Task: estimate the r2SCAN+rVV10 result for a neutral Ga-site vacancy (site 1 of 5) in triclinic In₂Ga₅P₆As [P1] (42-atom cell).
Answer: theoretical HOMO-LUMO energy gap ΔE_HL 0.000 eV

Task: estimate the optPBE-vdW result for hexagonal Zr₆GaBi₂ [P6̄2m].
Answer: density of electronic states g(E) within roughly 0.2 eV on either side of the Fermi level 0.384 states/eV per atom

Q: What does HSE12 give for rhombohedral HfTiZrS₃Se₃ [R3]?
A: The theoretical bandgap is 1.2 eV.

Q: What does HISS give for the (112̄0) facet of rhombohedral Ge₆SiC [R3m] (7.6 Å film)?
A: The theoretical minimum direct band gap is 0.893 eV.

Task: estimate the optB86b-vdW result for tetragonal Ni₄AgAl₅ [P4/mmm] (remark: doubtful: it includes the strain energy of another functional's geometry).
Answer: ΔH_f -0.5 eV atom⁻¹

Task: estimate the SOGGA result for trigonal LaIr₂O₆ [P3̄1m].
Answer: density of electronic states g(E) within roughly 0.4 eV on either side of the Fermi level 0.626 states/eV per atom, degree of spin polarisation around E_F -12.99 % and largest on-site spin moment 0.807 μB

Task: estimate the HSE06 result for rhombohedral VMn₃Te₈ [R3̄m].
Answer: theoretical bandgap 0.0 eV

Task: estimate the PBEsol result for rhombohedral Mn₃Cr₄Fe₃CoSi₅ [R3m] (remark: doubtful).
Answer: ΔH_f -0.3 eV atom⁻¹

Task: estimate the PBEsol result for the (110) facet of tetragonal NbAu₄Ag [P4/mmm] (8.1 Å film).
Answer: theoretical bandgap 0.0 eV

Task: estimate the PBEsol result for tetragonal Ba₄Rh₂AgAuN₂ [I4/mmm].
Answer: bulk modulus K 66 GPa

Measurements on KF (Fm-3m) find a volume of 19.11 Å³/atom (diffraction).
Q: What does PET-MAD-S 1.6 (machine-learned potential) give for cubic KF [Pm3̄m]?
A: The volume is 16 Å³/atom.

Q: What does r2SCAN+rVV10 give for As incorporated on the S sublattice in tetragonal ZnGa₂S₄ [P4̄2m] (1 in 16)?
A: The total spin moment per cell is 1 μB and the largest on-site spin moment is 0.400 μB.

Task: estimate the PBEsol+D3(BJ) result for orthorhombic AsO₂ [Pnma].
Answer: theoretical minimum direct band gap 3.901 eV

Q: What does vdW-DF2 give for the (110) facet of monoclinic SrMnZrN₃ [P2₁/m] (9.0 Å film) (remark: doubtful: it includes the strain energy of another functional's geometry)?
A: The surface energy is 1.0 J/m^2.

Task: estimate the rVV10 result for a 2D sheet of rhombohedral PtPd₂Te₃Se₃ [R3] (1 layer).
Answer: ΔH_f -0.1 eV atom⁻¹

Task: estimate the HSE06 result for the (010) surface of CaCuBi [Pnma] (9.2 Å film).
Answer: theoretical bandgap 0.3 eV